orthorhombic TlCu2TaS4 [Ama2], under biaxial strain of +2.4% in the (001) plane, other dimensions fixed
functional: DFT (PBEsol)
conduction-band effective mass: 0.86 mₑ

MnS2 [Pnnm], +0.75% uniaxial strain along [100]
functional: AM05
average DOS within approximately ±0.2 eV of the Fermi level: 0.280 states/eV per atom
maximum site-projected spin moment: 1.086 μ_B
energy difference ΔE with respect to the unstrained lattice: 0.536 meV/atom
σ_uniaxial (tensile > 0): 1.906 GPa
experiment: unstrained MnS2 (pyrite, Pa-3): ordered moment = 5 μB (for Mn)

hexagonal Sc2GaN3 [P-6m2], P3m1 configuration, 33% heteroatomic pairs
functional: r2SCAN meta-GGA
calculated direct gap E_g,dir: 1.176 eV

tetragonal Sr2NiTeO6 [P4/mbm]
functional: r2SCAN meta-GGA
net magnetization: 0.12 μB/atom

monoclinic Ta2N2PCl [Pc]
functional: PET-OMAD-S (machine-learned potential)
ΔH_f: -0.86 eV atom⁻¹

orthorhombic Ge2CO6 [C222]
functional: DFT (PBEsol)
remark: doubtful
hole effective mass m_h* harmonically averaged over directions: 3.342 mₑ

trigonal MgZnPI [P3m1], +0.8% isotropic strain within the (0001) plane
functional: DFT (PBEsol)
remark: without LO-TO splitting
ω_max(Γ): 379 cm⁻¹

cubic tin nitride (Sn3N4) [I-43d]
functional: DFT (PBEsol)
c44: 65.27 GPa

tetragonal GaH2F [P4/mmm]
functional: PW91
lowest zone-centre optic mode frequency (negative when imaginary): 73.61 cm⁻¹

CuCd5O6 [P31m]
functional: revTPSS
remark: doubtful
average DOS within approximately ±0.4 eV of the Fermi level: 0.301 states/eV per atom
spin polarization near the Fermi level: -77.47 %

TiMn2 Laves phase
functional: DFT (PBE)
remark: doubtful: it includes the strain energy of another functional's geometry
ΔH_f: -0.29 eV atom⁻¹
experiment: formation enthalpy = -86.75 kJ/mol (298 K, drop calorimetry)

monoclinic AlB4N4P [Cm]
functional: DFT-LDA
ΔH_f: -0.89 eV atom⁻¹

orthorhombic gold (Au) [Cmcm]
functional: PET-OMAD-S (machine-learned potential)
remark: doubtful
volume: 17.0 A^3/atom
experiment: Au (Fm-3m): volume = 16.88 Å³/atom (293 K, diffraction)

hexagonal GaBNP [P-6m2]
functional: r2SCAN+D3(BJ)
volume: 15.4 A^3/atom

hexagonal BaBPF10 [P-62m], +1.5% isotropic strain within the (0001) plane
functional: DFT (PBE)
remark: doubtful
hole effective mass m_h* harmonically averaged over directions: 8.176 mₑ

orthorhombic TaWCN [Pmm2]
functional: optB88-vdW
average DOS within approximately ±0.2 eV of the Fermi level: 0.079 states/eV per atom